Cu₂InGaO₄ (P3̄m1) / PBE (remark: doubtful) / harmonic average of the effective mass of holes over crystal directions 2.410 m0
rock-salt BaTe (Fm-3m), -4.5% uniaxial strain along [111], other dimensions held / PET-OMat-S (machine-learned potential) / E_strained − E_unstrained 12.35 meV atom⁻¹ / uniaxial stress (tension positive) -1.983 GPa
ScGaN2 (Cm), -1.5% biaxial strain in the (001) plane / LDA / conduction-band effective mass 0.71 m0
lanthanum lutetium oxide (P3m1) / r²SCAN / formation enthalpy -3.74 eV atom⁻¹
Cd2Sb2O7 (Fd-3m) / PBE0@PBE / calculated band gap E_g 2.49 eV
CdZnS₂ (P6̄m2), relaxed from P6̄m2 / LDA / calculated E_g^dir 0.722 eV
ZrTa2B3 (P-3m1) / MACE-MPA-0 (machine-learned potential) / volume 12.9 Å³/atom
PbSnHfTiO₆ (F4̄3m) / PBEsol / lattice parameter a 8.006 Å / mass per unit volume 8.391 g/cc / average nearest-neighbour interatomic distance 2.136 Å
fluorite-type cobalt disilicide (Fm3̄m) / r²SCAN / D(E) averaged from about 0.2 eV below to about 0.2 eV above E_F 0.330 states/eV per atom / mean Fermi velocity ⟨v_F⟩ 7.806 10⁵ m/s
Ta₄AlC₃ MAX phase, (0001)-plane biaxial strain: +1.2% / r²SCAN / D(E) averaged from about 0.4 eV below to about 0.4 eV above E_F 0.294 states/eV per atom / E_strained − E_unstrained 5.683 meV atom⁻¹ / half-trace of the in-plane stress tensor (compression negative) 6.029 GPa
Gd₂CoIn₈ (P4/mmm) / PBE+U / net spin moment 0.00 μ_B/atom
Cr₃Mn₃Ni₁₆Si₇ (P1) / PBE / highest spin magnetic moment among all atomic sites 3.600 μ_B
Mn2ZrGeO6 (R3) / PBEsol (remark: doubtful) / harmonic average of the effective mass of holes over crystal directions 5.657 m0
Ti5C2N3 (R-3m), -1% biaxial strain in the (0001) plane / MACE-MPA-0 (machine-learned potential) / E_strained − E_unstrained 3.716 meV atom⁻¹ / half-trace of the in-plane stress tensor (compression negative) -6.178 GPa
ZrCr₃N₄ (Cmmm) / PET-OMat-S (machine-learned potential) (remark: not the ground state) / volume 9.8 Å³/atom
Fe₃Ga₃N₄Cl₄ (Imm2) / PBE / net spin moment 0.83 μ_B/atom
β-Zr₂N₂S, uniaxial strain ε = +1.5% along [11̄00] / LDA / ε_s 21.8
Ni3Cu (Cmmm) / LDA / volume 10.3 Å³/atom
Si₇C₆Ge (R3m), under 6 GPa / rev-vdW-DF2 / volume 11.4 Å³/atom
Ca₃NiReSe₇ (I4mm), under 3 GPa / PBEsol / (V − V_0)/V_0 -5.635 %
alpha-quartz germanium dioxide (P3₁21) / PBE / calculated band gap E_g 3.10 eV; vs lab value: band gap = 6.6 eV (hexagonal, quartz type)
β-yttrium disilicate (C2/m), uniaxial strain ε = +1% along [001] / PET-OMat-S (machine-learned potential) / volume 13.4 Å³/atom; vs lab value: unstrained Y2Si2O7 (C2/m): volume = 12.91 Å³/atom (100 K, diffraction)
Al₃NPAs (Imm2) / PBEsol / formation enthalpy -0.58 eV atom⁻¹
Na₂CoNiO₄ (P3̄m1) / PBEsol / lattice parameter a 2.914 Å / lattice parameter c 10.39 Å / mass per unit volume 4.948 g/cc / average nearest-neighbour interatomic distance 2.041 Å / shortest O–neighbor distance in the first coordination shell 1.932 Å / longest center-to-vertex distance in the O coordination polyhedron 1.955 Å